| Formula | Space group | System | Theory | Remark | Result | measured |
|---|---|---|---|---|---|---|
| AgAsIn2S2 | I-4m2 | - | SOGGA11-X | - | calculated minimum direct energy gap 2.449 eV | - |
| BaCa3SrTe5 | Cm | - | DFT (r2SCAN) | - | calculated minimum direct energy gap 2.463 eV | - |
| Ba2SnZn | Fm-3m | - | hybrid DFT (HSE06) | doubtful: the gap is so narrow that the bands may be crossed or inverted | calculated minimum direct energy gap 0.394 eV | - |
| Ba2OP2Sr2 | I4/mmm | biaxially strained by -1% in the (001) plane | DFT (LDA) | - | calculated minimum direct energy gap 0.480 eV | - |
| CdPb2S2Se | Cm | biaxially strained by +1% in the (001) plane | hybrid DFT (HSE06) | - | calculated minimum direct energy gap 1.630 eV | - |
| AsBiSTe2 | P2/m | in the BiSbTe2S lattice | HSE06+D3(BJ) | - | calculated minimum direct energy gap 0.410 eV | - |
| N2O2Pt | R-3m | - | HLE17 | - | calculated minimum direct energy gap 2.495 eV | - |
| Cd4Pb2SSe3Te2 | C2 | - | PBE0-1/3 | - | calculated minimum direct energy gap 2.857 eV | - |
| AlAs3GaY | C2221 | in the InGaAlAs3 lattice | DFT-PBEsol | - | calculated minimum direct energy gap 1.126 eV | - |
| BaS3 | P-421m | (001) in-plane biaxial strain of +1.5%, no out-of-plane cell relaxation | hybrid DFT (HSE06) | - | calculated minimum direct energy gap 2.508 eV; elastic strain energy 2.838 meV/atom; average in-plane stress (tensile positive) 1.296 GPa | BaS3 (P-421m): optical gap = 2.6 eV (give or take 0.1, at room temperature, from a Tauc plot of transmittance, on a polycrystalline film) |
| α-Cl6W | - | at a pressure of 4 GPa | HSE06+D3 | - | calculated minimum direct energy gap 2.371 eV | - |
| beta-Li3Sb | - | - | hybrid DFT (HSE06) | - | calculated minimum direct energy gap 3.096 eV | Li3Sb (Fm-3m): smallest direct gap = 3.1 eV (film, optical) |